Computed values

| Compound | Space group | Case | Functional | Result | experiment |
|---|---|---|---|---|---|
| Cu7Ti2 | C2/m, No. 12 | - | MACE-MPA-0 (machine-learned potential) | K0 136 GPa | - |
| Al5NiMn4 | P4/mmm, No. 123 | (100) in-plane biaxial strain of -2% | DFT (r2SCAN) | net magnetic moment μ 1.04 Bohr magnetons per atom | unstrained Ni0.2Mn0.8Al (alloy, Pm-3m): saturation moment per atom 0.62 μB (4 K, vibrating sample magnetometry) |
| BaNi3Si | P4/nmm | - | DFT-PBEsol | softest optical mode frequency at q = 0 (negative if unstable) -61.55 cm^-1 | - |
| GaCd2AgSe4 | Cm, No. 8 | (010) in-plane biaxial strain of +1% | BLYP | V/N 30.3 Å³ per atom | - |